Computed values

CHGNet 0.3.0 (machine-learned potential) run on L21 FeCo2Ga, uniaxial strain ∥ [111]: +1.5% (remark: without LO-TO splitting) finished: highest-frequency Γ mode without LO–TO splitting = 154 cm⁻¹
r2SCAN run on MgZnS2 in No. 33, (001) biaxial strain, ε∥ = +1%, ε⊥ = 0 (remark: without LO-TO splitting) finished: highest-frequency Γ mode without LO–TO splitting = 352 cm⁻¹
PBEsol run on Sn2Ge2STe3 in No. 160, +3% (0001) biaxial strain (remark: without LO-TO splitting) finished: highest-frequency Γ mode without LO–TO splitting = 190 cm⁻¹
r2SCAN run on NiAu2CuSn2 in No. 71, under an applied pressure of 4 GPa (remark: without LO-TO splitting) finished: highest-frequency Γ mode without LO–TO splitting = 200 cm⁻¹
PBEsol run on Rb2TeCl4I2 in I4/m, on the lattice of Cs2TeCl4I2 (remark: without LO-TO splitting) finished: highest-frequency Γ mode without LO–TO splitting = 256 cm⁻¹
HSE06 run on YRu2Zn2C in No. 123 (remark: without LO-TO splitting) finished: highest-frequency Γ mode without LO–TO splitting = 508 cm⁻¹
PBEsol run on LiIn2AsTe2 in I-4m2 (remark: without LO-TO splitting) finished: highest-frequency Γ mode without LO–TO splitting = 337 cm⁻¹
optPBE-vdW run on In6PSb5 in No. 21, under an applied pressure of 2 GPa (remark: without LO-TO splitting) finished: highest-frequency Γ mode without LO–TO splitting = 284 cm⁻¹
r2SCAN+D3(BJ) run on β-SeO2 in Pmc21, -0.8% biaxial strain in the (001) plane (remark: without LO-TO splitting) finished: highest-frequency Γ mode without LO–TO splitting = 932 cm⁻¹
PBEsol run on lead telluride in No. 194, uniaxial strain ∥ [11-20]: +0.8% (remark: without LO-TO splitting) finished: highest-frequency Γ mode without LO–TO splitting = 107 cm⁻¹ [expt.: unstrained PbTe (Fm-3m): highest zone-centre phonon 31.7 cm⁻¹ (a transverse optical mode, at 300 K)]
HSE12 run on Ni7Ge in Fm-3m (remark: doubtful; without LO-TO splitting) finished: highest-frequency Γ mode without LO–TO splitting = 287 cm⁻¹
SevenNet-0 (machine-learned potential) run on MgLaCu2Zn2 in P-3m1 (remark: without LO-TO splitting) finished: highest-frequency Γ mode without LO–TO splitting = 201 cm⁻¹
PET-MAD-S 1.6+D3(BJ) (machine-learned potential) run on Ga4AlP5 in R3m (remark: without LO-TO splitting) finished: highest-frequency Γ mode without LO–TO splitting = 464 cm⁻¹
r2SCAN run on Rb2Ag2SeTe in No. 187, (10-10) biaxial strain, ε∥ = -3%, ε⊥ = 0 (remark: without LO-TO splitting) finished: highest-frequency Γ mode without LO–TO splitting = 174 cm⁻¹
PET-OMAD-S (machine-learned potential) run on In2Al2PAs3 in No. 115 (remark: without LO-TO splitting) finished: highest-frequency Γ mode without LO–TO splitting = 363 cm⁻¹
r2SCAN run on Sn2GeSi in No. 187 (remark: without LO-TO splitting) finished: highest-frequency Γ mode without LO–TO splitting = 433 cm⁻¹